Simulation summary

HgIn2Se4 (I-4); HSE; calculated Eg^dir 1.44 eV [measured: band gap = 1.58 eV (experimental column of Table 2)]
KLaTe2 (R-3m); HSE06+D3; calculated Eg^dir 2.69 eV; calculated electronic band gap Eg with SOC included 1.78 eV; mass per unit volume 4.94 g/cm^3; decomposition energy ΔEd (compound minus competing phases) -35 meV/atom